When Ta₂CrC₃ (tantalum chromium carbide) (Immm) is calculated with DFT (PBEsol), the heat of formation is -0.38 eV per atom.

We ran DFT (r2SCAN) on stannite CdCu₂GeSe₄ (I4̄2m) ((001) biaxial strain, ε = -3.6%) and found that its strain perpendicular to the (001) plane is 4.808 %.

In the lab, Na2NiO2 (Cmc21) shows a volume of 11.84 Å³/atom (diffraction). When Na₂NiO₂ (sodium nickel oxide) (I4/mmm) is calculated with MACE-MPA-0 (machine-learned potential) (remark: doubtful: it relaxed to a cell whose proportions differ from the given one's by over 8%), the volume per atom is 20.1 Å^3/atom.

When PbSi₃Ge₄ (P3m1) is calculated with PET-OMat-S (machine-learned potential), the Hill shear modulus is 29.30 GPa, the Hill Young's modulus E_H is 74.96 GPa, the c11 is 95.90 GPa, the c12 is 30.43 GPa, the c13 is 40.71 GPa and the c33 is 93.96 GPa.

We ran Stillinger-Weber (force field) on ZnCd₂S₂Se (P3m1) (+2.4% uniaxial deformation along [112̄0]) and found that its E_strain is 4.340 meV per atom and its uniaxial tensile stress (negative in compression) is 2.388 GPa.

When CaCr₃Co₄O₁₂ (calcium chromium cobalt oxide) (Im3̄) is calculated with PBE+U, the heat of formation is -1.72 eV per atom.

When ordered Mg₀.₅Zn₀.₅O (Pmc2₁) is calculated with PET-MAD-S 1.6 (machine-learned potential), the volume per atom is 11.8 Å^3/atom.

We ran DFT (PBEsol) on ordered Sn₀.₂₅Si₀.₇₅O₂ (Cmmm) (+2.4% uniaxial deformation along [100]) (remark: without LO-TO splitting) and found that its highest Γ-point phonon frequency is 891 cm⁻¹.